DFT results

formula	symmetry	observed	theory	average volume per atom [A^3/atom]
Ba3RhAs3	Cmce	-	DFT (r2SCAN)	31.8
monoclinic Cs2MnInCrAsF6	P21	-	r2SCANh	18.3
orthorhombic Cu2OF2	Fddd	-	r2SCAN+U+rVV10	14.0
trigonal Pb2PoS	P-3m1	-	DFT (r2SCAN)	32.0
calcium dicarbide-III	-	CaC2 (P-1): volume 16.32 Å³/atom (diffraction)	DFT (r2SCAN)	16.1
Ba3Sb2P4	P-1	-	DFT (r2SCAN)	31.2
La2ZnRhSe6	R-3m	-	r2SCAN+rVV10	25.4
La4SbO4I	P-1	-	r2SCAN+D4	22.6
monoclinic zinc gallium oxide (ZnGa2O2)	P21/c	-	DFT (r2SCAN)	12.6
monoclinic aluminum molybdenum nitride (AlMo3N5)	C2/m	-	DFT (r2SCAN)	10.1
hexagonal Fe6Si2B	P-62m	-	DFT (r2SCAN)	10.7
rhombohedral CoWO3(CO3)	R3	-	r2SCAN+U+rVV10	10.5
orthorhombic hafnium sulfide (Hf4S5)	Pca21	-	r2SCAN+rVV10	18.2
monoclinic Y3CuAs2O2	P21/m	-	r2SCAN+rVV10	17.9
tetragonal Fe-Ni-Pt compound Fe4Ni2Pt	I41/amd	-	DFT (r2SCAN)	12.1
orthorhombic lanthanum magnesium gallium oxide (LaMg2GaO5)	Cmcm	-	DFT (r2SCAN)	11.6
monoclinic lanthanum nickel tin sulfide (La2NiSnS6)	P21/c	-	r2SCAN+rVV10	20.6
orthorhombic Co-Ni-Be compound CoNi3Be4	Cmmm	-	DFT (r2SCAN)	8.6
TmB18C3	Imma	-	DFT (r2SCAN)	7.5
tetragonal strontium cobalt oxide (SrCoO2)	I-42d	-	r2SCAN+U	14.1
orthorhombic Ba-Hf-Sn compound BaHf5Sn3	Immm	-	DFT (r2SCAN)	25.2
monoclinic Sb2TeS2	P2/c	-	optB86b-vdW	27.9
monoclinic vanadium nickel phosphide (VNi3P3)	P21/m	-	r2SCAN+rVV10	11.5
Cs2Fe2HfO3(PO4)2	R32	-	r2SCAN+U	16.5
monoclinic V2SiO6	P21	-	r2SCAN+U	10.7
cubic Mg-Ir-Zn compound MgIrZn2	Fm-3m	-	DFT (r2SCAN)	14.4
triclinic bismuth niobium oxide (Bi3NbO5)	P-1	-	r2SCAN+rVV10	17.5
trigonal indium carbide (In4C)	P-3	-	DFT (r2SCAN)	23.2
orthorhombic rhenium cobalt boride (ReCoB)	Pnma	volume 9.94 Å³/atom (diffraction)	DFT (r2SCAN)	9.8
elpasolite Cs2NaEuF6	-	-	r2SCAN+rVV10	18.3
tetragonal Cs-Zn-Sn compound Cs2ZnSn	I41/amd	-	DFT (r2SCAN)	44.6
orthorhombic sodium barium beryllium iodide (Na2BaBeI6)	Cmc21	-	DFT (r2SCAN)	39.7